Simulation summary

We ran rMGGAC on Co2ZnSn (Fm-3m) (+0.8% biaxial strain in the (110) plane) (remark: doubtful: the run may have ended in a false, metastable or unconverged electronic or spin state) and found that its average DOS within approximately ±0.2 eV of the Fermi level is 0.533 states/eV per atom, its average Fermi velocity is 5.596 10⁵ m/s, its spin polarisation of the electronic states near the Fermi level is -18.23 % and its maximum local spin moment is 0.885 μ_B. We ran r2SCAN+D3(BJ)+SOC on In2Ga2AlP5 (R3m, no. 160) and found that its calculated energy gap is 1.34 eV. When LaLuH4 (P4/nmm, no. 129) (2/2 superlattice) is calculated with PBEsol+SOC, the average DOS within approximately ±0.4 eV of the Fermi level is 0.262 states/eV per atom. When SrCuAg (P-6m2, no. 187) is calculated with mBEEF, the average DOS within approximately ±0.2 eV of the Fermi level is 0.393 states/eV per atom. We ran PET-OMat-S (machine-learned potential) on GaAlB2Sb4 (Pmm2, no. 25) (under biaxial strain of +3% in the (001) plane) and found that its cell volume per atom is 24.8 Å³/atom. When Zr3S2Se4 (P-3m1, no. 164) (under biaxial strain of +1% in the (0001) plane) is calculated with r2SCAN+rVV10, the cell volume per atom is 25.1 Å³/atom. We ran r2SCAN on CdI2-type palladium ditelluride (ε_[0001] = -2.25%, uniaxial) and found that its cell volume per atom is 24.8 Å³/atom. Experiment gives unstrained PdTe2 (P-3m1) a volume of 23.90 Å³/atom (113 K, diffraction). We ran PBEsol on ordered AlAs0.2Sb0.8 (Cm, no. 8) and found that its longitudinal wave speed cL in a polycrystal is 4.837 km s⁻¹, its transverse acoustic velocity vT in polycrystalline form is 2.710 km s⁻¹ and its Debye temperature derived from elastic moduli is 296.4 K.